Calculated properties

compound, symmetry, case, experimental value, functional, remark, result
Er-Tl compound ErTl3, No. 221, -, -, DFT (r2SCAN), -, computed VBM–CBM gap 0.00 eV
C10H2I2O2S2, P21/c, at 1.5 GPa, -, r²SCAN+D3(BJ), without LO-TO splitting, maximum zone-center phonon frequency (no LO-TO splitting) 3211 cm-1
lead tin selenide Pb5Sn2Se7, No. 71, "Immm ordering, 48% unlike pairs", -, GFN1-xTB (tight binding), -, cell volume per atom 24.8 Å3/atom
bismuth telluride Bi8Te3, No. 166, -, -, BEEF-vdW, -, ΔEf -0.11 eV atom⁻¹
MnFeCo3Ni3, C2/m, on the lattice of MnFePd3Ni3, -, DFT (PBEsol), -, total magnetic moment per atom 1.63 μ_B/atom
Ba2Ag4InSn3, P-4m2, -, -, vdW-DF-cx, -, D(E) averaged from about 0.2 eV below to about 0.2 eV above EF 0.471 states/eV per atom
Mn2AlB2 MAB phase, -, under biaxial strain of +2.4% in the (001) plane, "unstrained Mn2AlB2 (Cmmm): ordered moment 0.71 μB (for Mn, 1.6 K, neutron powder diffraction)", TASK, -, D(E) averaged from about 0.2 eV below to about 0.2 eV above EF 0.454 states/eV per atom; spin polarization P close to the Fermi level -50.87 %; largest single-site spin moment (m_max) 2.691 μB
InAl3BP5, Cm, -, -, DFT (PBEsol), -, ΔEf -0.34 eV atom⁻¹
La-Fe-Ru-Ni compound La2FeRu2Ni, No. 12, -, -, MACE-MPA-0 (machine-learned potential), -, ΔEf -0.17 eV atom⁻¹
Y4SeO2, No. 166, under biaxial strain of +0.5% in the (11-20) plane, -, PET-OMat-S (machine-learned potential), -, cell volume per atom 19.9 Å3/atom
barium nickel silicide BaNiSi, No. 198, -, -, DFT (PBEsol), -, cell volume per atom 21.8 Å3/atom
Ag, -, -, -, PBEsol+D3(BJ), -, D(E) averaged from about 0.2 eV below to about 0.2 eV above EF 0.254 states/eV per atom; mean Fermi speed 14.40 10⁵ m/s
Zr-In-Ga compound Zr3In2Ga, No. 123, under uniaxial strain of -1.5% in the [100] direction, -, PET-OMat-S (machine-learned potential), -, cell volume per atom 20.9 Å3/atom
NaLu2NbO6, P21/c, -, -, DFT (PBEsol), -, effective mass of electrons 1.50 m_0
lanthanum lutetium ruthenium oxide LaLuRu2O6, No. 146, -, -, DFT (r2SCAN), -, total magnetic moment per atom 0.20 μ_B/atom
Y3MnAl3SiGe, No. 174, ferromagnetic (10-11) planes stacked antiferromagnetically, -, HISS, -, computed VBM–CBM gap 0.00 eV